DFT results

Zn2TeS (P-4m2) | GGA-PBEsol (remark: doubtful) | average lattice thermal conductivity at 300 K 11.73 W/m·K | 300 K lattice thermal conductivity (LTC) transverse to the c axis 12.47 W/m·K | lattice thermal conductivity parallel to c (300 K) 10.26 W/m·K | κl,avg (300 K, no isotope scattering) 12.30 W/m·K
cadmium diarsenide (I4122) | PET-OMat-S (machine-learned potential) | average lattice thermal conductivity at 300 K 2.036 W/m·K | 300 K lattice thermal conductivity (LTC) transverse to the c axis 1.503 W/m·K | lattice thermal conductivity parallel to c (300 K) 3.103 W/m·K | κl,avg (300 K, no isotope scattering) 2.046 W/m·K
cubic boron arsenide, biaxially strained by -2.4% in the (111) plane | PET-OMAD-S (machine-learned potential) | average lattice thermal conductivity at 300 K 618.1 W/m·K | 300 K lattice thermal conductivity (LTC) transverse to the c axis 633.5 W/m·K | lattice thermal conductivity parallel to c (300 K) 587.1 W/m·K | κl,avg (300 K, no isotope scattering) 658.0 W/m·K; vs observed: unstrained BAs (zincblende, F-43m): thermal conductivity = 11.4 W/(cm K), thermal conductivity = 1300 W/(m K) (single crystal, 298 K, nearly defect-free), thermal conductivity = 1200 W/(m K) (single crystal, two-step CVT growth)
lithium fluoride (Fm-3m), biaxially strained by -1% in the (111) plane | GGA-PBEsol (remark: doubtful) | average lattice thermal conductivity at 300 K 16.38 W/m·K | 300 K lattice thermal conductivity (LTC) transverse to the c axis 16.44 W/m·K | lattice thermal conductivity parallel to c (300 K) 16.25 W/m·K | κl,avg (300 K, no isotope scattering) 16.50 W/m·K; vs observed: LiF (Fm-3m): thermal conductivity = 10.4 W/(m K) (single crystal, 309 K, air grown); unstrained LiF (Fm-3m): thermal conductivity = 17.6 W/(m K) (300 K); unstrained LiF (cubic, Fm-3m): thermal conductivity = 11.3 W/(m K)